Task: estimate the DFT (PBEsol) result for CoCu2Al3 (Fmm2, orthorhombic) (external pressure of 2.5 GPa).
Answer: mean atomic volume 13.0 Å^3/atom

Task: estimate the PET-OMat-S (machine-learned potential) result for Cr2ZrCN2 (I4mm, tetragonal) ((001) plane strained biaxially by -1.2%).
Answer: mean atomic volume 10.1 Å^3/atom

Q: What does PET-MAD-S 1.6 (machine-learned potential) give for Ba4Ti2PtO10 (Cmce, orthorhombic) (uniaxial strain ∥ [010]: +3%)?
A: The mean atomic volume is 15.2 Å^3/atom.
In experiments on unstrained Ba4Ti2PtO10 (Cmce), the volume is 14.81 Å³/atom (diffraction).

Q: What does DFT (PBEsol) give for Pb4Zr2Sb2O13 (Imm2, orthorhombic)?
A: The mean atomic volume is 14.5 Å^3/atom.

Task: estimate the r2SCAN meta-GGA result for Ni3Sn2Sb2 (C2/m, monoclinic) ((001) plane strained biaxially by +1%).
Answer: mean atomic volume 18.3 Å^3/atom

Task: estimate the r2SCAN meta-GGA result for MnFe2 (P-3m1, trigonal).
Answer: mean atomic volume 10.1 Å^3/atom

Q: What does MACE-MPA-0 (machine-learned potential) give for Cd5S3Se2 (R3m)?
A: The mean atomic volume is 27.8 Å^3/atom.

Q: What does r2SCAN meta-GGA give for ordered HgTe0.5S0.5 (R-3m, rhombohedral) (remark: doubtful)?
A: The mean atomic volume is 24.7 Å^3/atom.

Q: What does AM05 give for Sr2ZrTiO6 (P4/mmm, tetragonal)?
A: The mean atomic volume is 13.0 Å^3/atom.

Task: estimate the PBE+D3(BJ) result for NbMoS4 (P-6m2, hexagonal).
Answer: mean atomic volume 18.0 Å^3/atom

Q: What does PET-MAD-S 1.6 (machine-learned potential) give for AuPbO2 (P63/mmc) (-0.8% uniaxial strain along [0001])?
A: The mean atomic volume is 18.1 Å^3/atom.

Q: What does PET-MAD-S 1.6 (machine-learned potential) give for rock-salt sodium fluoride (Fm-3m, cubic)?
A: The mean atomic volume is 12.1 Å^3/atom.
Measurements on it find a volume of 12.44 Å³/atom (303 K, diffraction).